KZr11N12 (P-3m1) by phonons alone in PBEsol, at 300 K → electron mean free path at 300 K 4.4 nm
LiAlGe₂Si₅As₂ (P3m1) by r2SCAN meta-GGA → volume per atom 21.3 Å3/atom
WTe7O24 (R-3), temperature: 300 by Boltzmann equation in the hybrid HSE06 → directionally averaged HSE06 κ_L at 300 K 38.7 W/(m·K), smallest eigenvalue of κ_lat (HSE06, phonon BTE, T = 300 K) 33.14 W/(m·K), κ_L anisotropy (max/min) at 300 K from the HSE06 phonon BTE 1.50, average phonon broadening relative to mode frequency at 300 K from the BTE with the HSE06 hybrid functional 0.80 %
CsAsO₃ (P2₁/c) by DD-r2SCANH with spin-orbit coupling → calculated electronic band gap 7.90 eV
GeSeS (Pmmn) by HSE06 with spin-orbit coupling where it matters, at 300 K → density of states effective mass for electrons m_de with the HSE06 hybrid functional 0.21 mₑ
monoclinic MnSb₂S₄ (C2/m) by r2SCAN+rVV10 → shear modulus 12 GPa, Young's modulus 31 GPa
Mg2Zr3N5 (C2/m) by r2SCAN+rVV10 → ΔE_f -1.75 eV per atom
CdSiO₃ (P2₁/c) by r2SCAN meta-GGA → volume per atom 12.7 Å3/atom; vs experimental value: volume 12.62 Å³/atom (293 K, diffraction)
MoTc (P3̄m1), (011̄2) facet by r2SCAN+rVV10 → surface energy σ 3.39 J m-2
K4(O2)F2 (Cmmm) by HSE06 hybrid DFT → calculated electronic band gap 2.03 eV
Mg₁₇HgSi₉ (R3), temperature: 300, bands: hse06, carriers: holes, doping: 19 by AMSET without the carriers' screening of phonons (r2SCAN's bands fitted to HSE06's, with spin-orbit coupling) → Seebeck coefficient calculated with AMSET at 300 K and a hole concentration of 10¹⁹ cm⁻³ 324 μV K⁻¹, (S²σ)_max for hole doping (AMSET, T = 300 K) 37.0 μW/(cm K²), maximum p-type power factor along the best axis at 300 K from AMSET 37.3 μW/(cm K²), thermoelectric power factor (PF) anisotropy ratio, best/worst axis, with hole doping optimized for the best axis (AMSET, T = 300 K) 1.0, dimensionless figure of merit at 300 K, optimized over hole concentration, for an assumed phonon thermal conductivity 0.71
Bi6O6TeBr4 (I4/mmm) by HSE06 hybrid DFT → calculated E_g (direct) 1.88 eV, calculated density 7.86 g cm⁻³, energy above the lowest-energy combination of other phases 20 meV/atom
ScVCoB₆ (P2/m), (016) facet, no spin by r2SCAN meta-GGA → surface energy σ 2.26 J m-2
Li₃ScTa₂Ir₃Ga₂As (Imm2) by MPB, on r2SCAN with the gap of HSE06 → minimum pitch between two waveguides at 1550 nm 803 nm
KNbTe₂ (P31m) by G₀W₀@r2SCAN → G₀W₀ onset energy for fast impact ionization by hot electrons 2.4 eV, onset energy of fast impact ionization for holes (G0W0) 2.4 eV, G0W0 quasiparticle lifetime of electrons 15 eV above the conduction band minimum 0.48 fs, calculated G₀W₀ bandgap E_g entering the impact ionisation rates 0.84 eV
Y₂Tc₃Ru (P6₃/mmc) by r2SCAN meta-GGA → calculated density 8.75 g cm⁻³, atomization energy per atom 5.79 eV per atom, electronic DOS g(E_F) 1.023 per eV per atom
Sc₂WC₂N (P3̄m1), gap: HSE06, wavelength: 248, period: 100, width: 30, height: 150 by Meep, on r2SCAN → wire-grid PER at 248 nm 42.3 dB, transmission of the wire grid at 248 nm 40 %
HfZrOsPdSb2 (Pmm2) by r2SCAN meta-GGA → ΔE_f -0.78 eV per atom
Ge2IrO6 (P42/mnm) by HSE06 hybrid DFT → calculated electronic band gap 1.51 eV
RbLaSiO₄ (P2₁2₁2₁) by r2SCAN meta-GGA → bulk modulus K 93 GPa
AgNbO₃ (R3c), (0001) facet by r2SCAN meta-GGA → surface energy σ 0.90 J m-2
Sc₂HO (I4₁/amd) by r2SCAN meta-GGA → magnetic moment per atom 0.00 μB/atom
ZrNb2 (P-3m1) by r2SCAN+D4 → bulk modulus K 138 GPa
RbTlIn₂Se₄ (P4/nbm) by HSE06 hybrid DFT → calculated E_g (direct) 2.59 eV
Tm₂CrSbO₇ (Imma) by r2SCAN+U → ΔE_f -3.01 eV per atom
Cd4ZnTe5 (R3m) by AMSET without the carriers' screening of phonons (r2SCAN's bands fitted to HSE06's, with spin-orbit coupling) → μ_e (AMSET, 600 K) 217 cm²/(V s), thermoelectric power from AMSET for 10¹⁹ electrons/cm³ at 600 K -134 μV K⁻¹, AMSET electron mobility along the second-best axis at 600 K 238 cm²/(V s), electron POP scattering rate at 600 K (undoped crystal) 58.1 per ps, polar optical phonon (POP) fraction of intrinsic electron scattering at 600 K 95 %, electron conductivity σ_n at 600 K (10¹⁹ electrons/cm³, AMSET) 230 S/cm
Tl2SeS (P4/mbm) by r2SCAN+rVV10 → ΔE_f -0.35 eV per atom
BaSnN₂ (R3̄m) by r2SCAN+rVV10 → bulk modulus K 130 GPa
FeV3O8 (Amm2) by r2SCAN+U → largest local moment 3.92 μB, saturation magnetisation μ_0M_s 0.00 T, E(lowest non-FM order) − E(FM) -31 meV per magnetic atom
VF2 (P42/mnm), temperature: 300 by r2SCAN+U (remark: without scattering by spins) → largest principal value of the r2SCAN+U BTE lattice thermal conductivity tensor at 300 K 18.89 W/(m·K), average κ_L at 300 K without isotope scattering (r2SCAN+U, phonon BTE) 13.79 W/(m·K), lattice thermal conductivity along the a axis at 300 K from the Boltzmann transport equation with r2SCAN+U 11.23 W/(m·K), b-axis κ_L at 300 K from the phonon BTE with r2SCAN+U 11.23 W/(m·K), κ_ph ∥ c (300 K, BTE, r2SCAN with Hubbard U) 18.89 W/(m·K)
ordered ZnSb₁.₅As₀.₅ (P4₁) by r2SCAN meta-GGA → ΔE_f -0.10 eV per atom
Ba₆ZrO₈ (Fm3̄m) by r2SCAN meta-GGA → ΔE_f -2.99 eV per atom